Calculated properties

- trigonal Ga₃In₃Sb₄As₂ in P3m1: DFT-PBEsol bulk elastic modulus 50 GPa
- Nb3AlCN in P-3m1: PET-OMAD-S (machine-learned potential) bulk elastic modulus 193 GPa
- orthorhombic MgSe in Pmmn: DFT-PBEsol bulk elastic modulus 32 GPa [measured: MgSe (Fm-3m): bulk modulus 62.8 GPa (powder, energy-dispersive X-ray diffraction under pressure)]
- tetragonal InSc₂Mg in P4/mmm: PET-OMat-S (machine-learned potential) bulk elastic modulus 59 GPa
- monoclinic In₂TeSSe in Cc: DFT-PBEsol bulk elastic modulus 15 GPa
- monoclinic Au₅Ta in C2/m: DFT-PBEsol bulk elastic modulus 178 GPa
- tetragonal Ir₂MoMg in P4/mmm: PET-OMAD-S (machine-learned potential) bulk elastic modulus 205 GPa
- V4Pd in Fmmm: DFT-PBEsol bulk elastic modulus 205 GPa